First-principles data

1. Al2In2As3Sb in Amm2, No. 38: DFT (LDA) bulk modulus 62 GPa
2. GaAl4As5 in I-4: MACE-MPA-0+D3(BJ) (machine-learned potential) bulk modulus 87 GPa
3. ordered CdS0.5Te0.5 in P-4m2, No. 115: Stillinger-Weber (force field) bulk modulus 49 GPa
4. NbAsP in C2/m, No. 12: PET-OMAD-S (machine-learned potential) bulk modulus 138 GPa
5. Sc2TaNbO8 in C2: SevenNet-0 (machine-learned potential) bulk modulus 133 GPa
6. AlGa2Li3S5O in Cm, No. 8: SevenNet-0 (machine-learned potential) bulk modulus 55 GPa
7. InCdScO4 in R3m, No. 160: DFT (LDA) bulk modulus 160 GPa
8. YScN2 in C2/m: DFT-PBEsol bulk modulus 186 GPa
9. Fe2Te3Se in Pm: PET-OMat-S (machine-learned potential) bulk modulus 107 GPa
10. chalcopyrite ZnGeP2 in I-42d: DFT (LDA) bulk modulus 90 GPa; vs experiment: bulk modulus = 79 GPa (energy-dispersive x-ray diffraction in a diamond anvil cell)
11. CaSrPCl in P4/mmm, No. 123: MACE-MPA-0+D3(BJ) (machine-learned potential) bulk modulus 47 GPa
12. Sn3SrBa2O9 in P-3m1, No. 164: rigid-ion Morse (force field) bulk modulus 154 GPa
13. MgZnHf4N6I2 in I4/mmm: DFT-PBEsol bulk modulus 124 GPa
14. ordered Sb2Se1.5Te1.5 in P-1, No. 2: MACE-MPA-0+D3(BJ) (machine-learned potential) bulk modulus 32 GPa
15. SnHf4GeSi2O16 in P-4m2, No. 115: MACE-MPA-0 (machine-learned potential) bulk modulus 202 GPa
16. ordered Ta0.25Nb0.75N in Imm2, No. 44: DFT-PBEsol bulk modulus 347 GPa
17. InAlCoMn in Imma, No. 74: PET-OMat-S (machine-learned potential) bulk modulus 109 GPa
18. ZnCuO2 in P3m1, No. 156: DFT-PBEsol bulk modulus 147 GPa
19. Zr3CN2 in P-3m1, No. 164: PET-MAD-S 1.6 (machine-learned potential) bulk modulus 215 GPa
20. AlScY2O6 in R-3, No. 148: DFT-PBE bulk modulus 143 GPa
21. ordered SnS0.75Se1.25 in Pm, No. 6: PET-OMAD-S+D3(BJ) (machine-learned potential) bulk modulus 43 GPa
22. Al3CuCo in P3m1, No. 156: EAM (force field) bulk modulus 90 GPa
23. NbTa3N4O4 in Cm, No. 8: DFT-PBE bulk modulus 216 GPa
24. NiRuGeSi in P21, No. 4: SevenNet-l3i5 (machine-learned potential) bulk modulus 174 GPa